First-principles data

SevenNet-l3i5 (machine-learned potential) run on (100) monoclinic ScYO3 surface [No. 12], 5.8 Å thick film finished: specific surface energy = 0.75 J/m²
DFT (PBEsol) run on orthorhombic tungstic oxide (WO3) [No. 65], V_W⁰ center, +0.75% biaxial strain in the (110) plane, 32-atom supercell finished: average nearest-neighbor outward relaxation at the defect site = -0.029 Å, maximum change in position of a host atom = 0.202 Å
r2SCAN meta-GGA run on (100) tetragonal RhNiAs surface [No. 129], 8.9 Å thick film finished: vacuum work function = 4.92 eV
PET-OMAD-S (machine-learned potential) run on hexagonal SnGe [No. 186] finished: volume per atom = 28.5 Å³/atom
DFT (PBE) run on (110) CsCl-type cobalt monosilicide surface [No. 221], 9.8 Å thick film finished: specific surface energy = 0.89 J/m²
DFT (PBEsol) run on titanium mononitride (TiN), S_N center, site fraction 1/16 finished: mean density of states in a window of roughly ±0.4 eV centred on EF = 0.409 states/eV per atom
DFT (PBE) run on Fe2S3 [R-3c] finished: mean density of states in a window of roughly ±0.4 eV centred on EF = 0.726 states/eV per atom
PBEsol+U run on (10-11) ilmenite nickel titanium oxide surface, 8.4 Å thick film (remark: doubtful: it includes the strain energy of another functional's geometry) finished: specific surface energy = 1.38 J/m²
DFT (PBE) run on orthorhombic tantalum(V) oxide (Ta2O5) [No. 65], (010) facet, 19.7 Å thick film finished: CBM depth below vacuum = 4.63 eV [measured: Ta2O5 (phase not stated): electron affinity = 3.3 eV]
DFT (PBE) run on (11-20) trigonal Ga2BAs3 surface [No. 156], 5.8 Å thick film finished: ionization potential = 4.97 eV
DFT (PBE) run on TiMoN2 [P-3m1], (10-10) surface, 9.7 Å film finished: vacuum work function = 4.10 eV
revTPSS run on hexagonal ReRuB4 [No. 187], C_i⁰ center, 24 atoms per supercell, pure elements as reference (remark: doubtful: it includes the strain energy of another functional's geometry) finished: defect formation energy = 5.39 eV
PET-OMat-S (machine-learned potential) run on monoclinic ScInGa2N4 [No. 6] finished: incompressibility = 141 GPa
DFT (PBE) run on (010) orthorhombic IrMoO5 surface [No. 38], 3.9 Å thick film finished: specific surface energy = 0.42 J/m²
WC run on orthorhombic Hf3MoN2 [No. 38] finished: mean density of states in a window of roughly ±0.4 eV centred on EF = 0.489 states/eV per atom
HSE06@PBE run on (001) scheelite lanthanum orthoniobate surface, 11.5 Å thick film finished: CBM depth below vacuum = 2.13 eV
DFT (PBE) run on (100) monoclinic TaNbC2 surface [No. 12], 6.3 Å thick film finished: vacuum work function = 4.01 eV
WC run on tungsten telluride (WTe2), Bi_W center in a sheet, 14.3% Bi-doped, at an in-plane biaxial strain of -0.75% finished: vacuum work function = 4.30 eV
PET-MAD-S 1.6 (machine-learned potential) run on (0001) hexagonal AuAg3 surface [No. 194], 4.7 Å thick film finished: specific surface energy = 0.89 J/m²
DFT (PBEsol) run on monoclinic Si5GeN8 [No. 9], B_Si center (site 2 of 5), site fraction 1/10 (remark: doubtful: the moment doesn't fit the electron count, so bands are partly filled on this k-mesh) finished: total spin moment ms of the cell = 0.515 Bohr magnetons, maximum local spin moment = 0.158 Bohr magnetons
HSE06@PBE run on (11-20) hexagonal Na3LiS4 surface [No. 187], 6.5 Å thick film finished: CBM depth below vacuum = 2.54 eV
r2SCAN meta-GGA run on tetragonal YAlIn2 [No. 123] finished: mean density of states in a window of roughly ±0.4 eV centred on EF = 0.372 states/eV per atom, formation energy referenced to the Pm-3m phases of YAl3 and YIn3 = 45.78 meV/atom
DFT (PBE) run on HfZrO4, (010) film, about 10 Å thick (on the ordered crystal's own axes), with S for the outermost O finished: calculated min. direct gap = 2.417 eV
HSE06@PBE run on rhombohedral bismuth(III) telluride (Bi2Te3) [No. 166], freestanding sheet, 1 layer thick finished: calculated band gap Eg = 1.50 eV [measured: Bi2Te3 (R-3m): band gap = 0.1 eV (film, 2 layers, Scanning tunnelling spectroscopy)]
HSE06 hybrid DFT run on trigonal zirconium(IV) selenide (ZrSe2) [No. 164], Sb_Se center, doped at 1 in 18, biaxially strained by +0.75% in the (0001) plane (remark: doubtful) finished: total spin moment ms of the cell = 1 Bohr magnetons
DFT (PBE) run on rhombohedral CuAg3SO [No. 160] finished: E_form = -0.15 eV per atom
rVV10 run on MoSeTe [Pmn21], sheet, 1 layer finished: E_form = -0.24 eV per atom
PBE+D3 run on trigonal bismuth tribromide (BiBr3) [No. 162], freestanding sheet, 2L finished: CBM depth below vacuum = 4.39 eV
DFT (PBEsol) run on (11-20) rhombohedral Li2TaSbO6 surface [No. 148], 7.8 Å thick film finished: CBM depth below vacuum = 5.08 eV
DFT-LDA run on Co2GeSi [P21], (001) surface, 9.0 Å film finished: vacuum work function = 4.63 eV
DFT (PBE) run on aluminium (Al) finished: mean density of states in a window of roughly ±0.4 eV centred on EF = 0.407 states/eV per atom
DFT (PBEsol) run on monoclinic Ge9Si11P [No. 8], near pair finished: lattice parameter a = 6.722 Å, unit cell dimension b = 11.64 Å, c = 22.76 Å, closest separation of the P atom pair = 2.912 Å